chalcopyrite-type zinc germanium diphosphide
functional: HSEsol
lattice constant a: 5.424 Å
lattice constant c: 10.655 Å
experiment: a = 5.465, c = 10.708 Å (chalcopyrite, single crystal)

Ru2TiGe (Fm-3m)
functional: rev-vdW-DF2
volume: 14 Å³/atom

hcp holmium
functional: DFT (r2SCAN)
remark: 4f moments left out
spin moment of Ho: 0.35 μB
experiment: ordered moment = 9.5 μB (hexagonal, for Ho, neutron diffraction)

cubic pyrochlore silver metaantimonate
functional: r2SCAN+D3
lattice constant a: 10.252 Å
experiment: a = 10.32 Å (pyrochlore type, X-ray powder diffraction)

D024 HfPd3
functional: r2SCAN0
energy of formation: -1.0 eV/atom
experiment: formation enthalpy = -354 kJ/mol (powder, direct synthesis calorimetry)

rock-salt manganous oxide (Fm-3m)
functional: MS2
remark: in its own antiferromagnetic order
net moment: 0.0 μB/atom

RbPSe6 (Pca2_1)
functional: revTPSS
lattice constant a: 12.024 Å
lattice constant b: 6.989 Å
lattice constant c: 11.489 Å
experiment: a = 11.776, b = 6.858, c = 11.46 Å (293 K, diffraction, on the paper's own axes)

orthorhombic perovskite silver metaniobate (Pbcm)
functional: r2SCANh
computed band gap: 3.0 eV
experiment: band gap = 2.8 eV (polycrystal, UV-vis absorption)

WB4 (P63/mmc)
functional: r2SCANh
lattice constant a: 2.945 Å
lattice constant c: 10.931 Å

CdSb (cadmium monoantimonide) (Pbca)
functional: r2SCAN0
lattice constant a: 6.487 Å
lattice constant b: 8.294 Å
lattice constant c: 8.604 Å
experiment: a = 6.47 Å (300 K, on the paper's own axes)

HgF (I4/mmm)
functional: rev-vdW-DF2
energy of formation: -1.2 eV/atom
experiment: formation enthalpy = -485 kJ/mol for Hg2F2 (298 K)

antifluorite dilithium selenide
functional: MACE-MPA-0 (a learned potential that was trained on PBE), at its own relaxed structure and not DFT's
energy of formation: -1.3 eV/atom
experiment: formation enthalpy = -442.3 kJ/mol (calorimetry)

CuSe3Br (Pmna)
functional: vdW-DF2
elastic constant C33: 39.1 GPa
elastic constant C44: 10.2 GPa
elastic constant C66: 4.3 GPa

Si2ON2 (disilicon dinitride oxide) (Cmc2_1)
functional: LAK
lattice constant a: 8.871 Å
lattice constant b: 5.502 Å
lattice constant c: 4.864 Å
experiment: a = 8.843, b = 5.473, c = 4.835 Å (on the paper's own axes)

BaSm2CuO5 (Pnma)
functional: RPBE
energy of formation: -2.4 eV/atom

NiO (Fm-3m)
functional: r2SCAN0
computed band gap: 5.9 eV
experiment: band gap = 3.7 eV (rock salt)

titanite-type CaSi2O5 (C2/c)
functional: vdW-DF3-opt2, Reuss's bound, as under hydrostatic pressure
bulk modulus: 164 GPa
experiment: bulk modulus = 178.2 GPa (single crystal, single-crystal X-ray diffraction to 5.9 GPa)

CsCl-type CsI (Pm-3m)
functional: revTPSS
TO phonon at Γ: 53.6 cm⁻¹
experiment: zone-centre TO phonon = 61 cm⁻¹

CeB4 (P4/mbm)
functional: optB86b-vdW
spin moment of Ce: 0.00 μB

Bi2Hg3S2Cl8 (C2/m)
functional: DFT (PBEsol)
lattice constant a: 12.965 Å
lattice constant b: 7.435 Å
lattice constant c: 9.295 Å
cell angle β: 117.78 degrees
experiment: a = 12.938, b = 7.383, c = 9.261 Å (on the paper's own axes)

cadmium thiochromite thiospinel
functional: PBEsol+U
remark: on the crystal relaxed again in that, with a U of 2.8 eV on Cr
static permittivity: 12
experiment: static permittivity = 9.66 (spinel, 79 K)

ulexite (NaCaB5O6(OH)6·5H2O)
functional: B3LYP
computed band gap: 7.0 eV

zinc-blende InP (F-43m)
functional: hybrid DFT (HSE06)
Debye temperature: 310 K
experiment: Debye temperature = 321 K (zincblende, 300 K)

BiTeI (bismuth tellurium iodide) (P3m1)
functional: DFT (PBE)
volume: 43 Å³/atom